{"compound": "La3Tl", "space_group": "Pm-3m", "system": "+1.2% biaxial strain in the (001) plane", "method": "LDA", "calculated band gap [eV]": 0.00, "experimental value": "unstrained La3Tl (L1_2, AuCu3 type, Pm-3m): band gap = 0 eV (a metal, no gap)"}
{"compound": "ordered Mg0.5Zn0.5O", "space_group": "P3m1", "method": "LDA", "bulk modulus [GPa]": 143}
{"compound": "Co2PtNiSi4", "space_group": "Pm", "system": "-0.5% biaxial strain parallel to (001)", "method": "GFN1-xTB (tight binding)", "remark": "doubtful: it relaxed to a cell whose proportions differ from the given one's by over 8%", "energy relative to the unstrained cell [meV/atom]": 0.182, "mean in-plane stress, positive in tension [GPa]": -0.904}
{"compound": "Cs3ZnBr5", "space_group": "I4/mcm", "system": "-3% biaxial strain parallel to (001)", "method": "PBEsol", "electron effective mass [electron masses]": 0.37}
{"compound": "Pb3SeO6", "space_group": "Cmcm", "method": "rev-vdW-DF2", "formation energy [eV per atom]": -1.10}
{"compound": "CdSiMoO6", "space_group": "P312", "system": "+1.2% uniaxial strain along [1-100]", "method": "PBEsol", "volume [Å³ per atom]": 11.2}
{"compound": "calcite-type VBO3", "method": "PBEsol", "remark": "without LO-TO splitting", "highest zone-center phonon [cm⁻¹]": 1181}
{"compound": "NiAs-type PtSb", "method": "PBE", "volume [Å³ per atom]": 21.4, "experimental value": "volume = 20.10 Å³/atom (diffraction)"}
{"compound": "Pb5CdTe6", "space_group": "C2/m", "system": "uniaxially strained by +3% along [010]", "method": "PET-MAD-S 1.6 (machine-learned potential)", "volume [Å³ per atom]": 34.2}
{"compound": "BN", "system": "two-dimensional crystal", "method": "r2SCAN", "ionization energy [eV]": 6.03}
{"compound": "Hf5NbN6", "space_group": "C2/m", "system": "-1.5% biaxial strain in the (001) plane", "method": "PBE", "density of states within about 0.4 eV of the Fermi level [states/eV per atom]": 0.301, "energy relative to the unstrained cell [meV/atom]": 8.379, "mean in-plane stress, positive in tension [GPa]": -7.779}
{"compound": "CdSiO3", "space_group": "C2/m", "method": "PBEsol", "volume [Å³ per atom]": 10.8, "experimental value": "CdSiO3 (P21/c): volume = 12.62 Å³/atom (293 K, diffraction)"}
{"compound": "BaSnHf2O6", "space_group": "Pmm2", "method": "r2SCAN", "remark": "doubtful: the cell is unstable against strain in DFT", "shear modulus (Hill average) [GPa]": 76.10, "Young's modulus (Hill average) [GPa]": 196.4, "Poisson's ratio (Hill average)": 0.291, "longitudinal speed of sound in a polycrystal [km/s]": 5.594, "transverse speed of sound in a polycrystal [km/s]": 3.039, "elastic Debye temperature [K]": 416.0}
{"compound": "Ag", "space_group": "Im-3m", "method": "PBEsol", "density [g/cm³]": 10.69, "mean distance to the nearest neighbour [Å]": 2.792, "lattice constant a [Å]": 3.224, "mean distance from the Ag site to its 8 nearest neighbours [Å]": 2.792, "experimental value": "Ag (Fm-3m): density = 10.5 g/cm³ (bulk)"}
{"compound": "Sn2GeSi3N8", "space_group": "Pm", "system": "-1% biaxial strain parallel to (010)", "method": "PBE", "volume [Å³ per atom]": 12.6}
{"compound": "WTi2SnS8", "space_group": "C2/m", "method": "PBEsol", "volume [Å³ per atom]": 20.4}
{"compound": "In2GaAl2P5", "space_group": "R3m", "system": "+0.5% biaxial strain parallel to (10-10)", "method": "PBEsol", "lattice constant c [Å]": 49.07, "density [g/cm³]": 3.763, "mean distance to the nearest neighbour [Å]": 2.399, "shortest distance from P to its first shell of neighbours [Å]": 2.355, "longest distance from P to its first shell of neighbours [Å]": 2.552, "strain normal to the (10-10) plane [%]": -0.355}
{"compound": "Cu7GeSi", "space_group": "P3m1", "method": "r2SCAN+rVV10", "density of states within about 0.2 eV of the Fermi level [states/eV per atom]": 0.241}
{"compound": "ordered AlAs0.25Sb0.75", "space_group": "R3m", "system": "+1% biaxial strain parallel to (0001)", "method": "PBEsol", "volume [Å³ per atom]": 27.9}
{"compound": "SbNbO4", "space_group": "Cmmm", "method": "LDA", "calculated smallest direct gap [eV]": 0.362, "experimental value": "SbNbO4 (Pna21): band gap = 3.1 eV (powder, diffuse reflectance)"}
{"compound": "La2ScAlO6", "space_group": "P4/mmm", "method": "SevenNet-l3i5 (machine-learned potential)", "volume [Å³ per atom]": 12.3}
{"compound": "Hf4Co7Ge6", "space_group": "Im-3m", "method": "SevenNet-0 (machine-learned potential)", "volume [Å³ per atom]": 14.2}
{"compound": "WMoSe3Te", "space_group": "P3m1", "method": "r2SCAN+rVV10", "calculated smallest direct gap [eV]": 1.309}
{"compound": "KLiTaNbO6", "space_group": "R3", "method": "MACE-MPA-0+D3(BJ) (machine-learned potential)", "formation energy [eV per atom]": -2.72}
{"compound": "IrNi3GeSi3", "space_group": "R3", "system": "external pressure of 4.5 GPa", "method": "PBEsol", "lattice constant a [Å]": 6.414, "lattice constant c [Å]": 7.956, "density [g/cm³]": 9.231, "mean distance to the nearest neighbour [Å]": 2.376, "mean distance from the Ni site to its 13 nearest neighbours [Å]": 2.603}
{"compound": "B2 TiRu", "system": "under biaxial strain of +1.6% in the (110) plane, other dimensions fixed", "method": "SevenNet-l3i5 (machine-learned potential)", "lowest optical phonon at the zone centre (negative if imaginary) [cm⁻¹]": 115.9}
{"compound": "tetragonal SrTiO3", "method": "rigid-ion Morse (force field)", "energy relative to the P4/mbm structure [meV/atom]": 0.00}
{"compound": "TiSiC2", "space_group": "P6_3mc", "system": "keeping the ZrSiC2 lattice", "method": "LDA", "calculated smallest direct gap [eV]": 1.165}
{"compound": "TaTi2Si6", "space_group": "C222", "method": "PBEsol", "formation energy [eV per atom]": -0.65}
{"compound": "TaZrSi2", "space_group": "R-3m", "system": "under biaxial strain of +2% in the (0001) plane, other dimensions fixed", "method": "r2SCAN", "remark": "doubtful", "mean Fermi velocity [10⁵ m/s]": 5.105}
{"compound": "Ba2CoSi2O7", "space_group": "P-421m", "system": "+4.5% shear strain between [110] and [001]", "method": "PBE", "magnetic moment [μB per atom]": 0.25}
{"compound": "ScYO3", "space_group": "R3c", "system": "uniaxially strained by -0.75% along [0001]", "method": "PBE0", "calculated smallest direct gap [eV]": 6.901}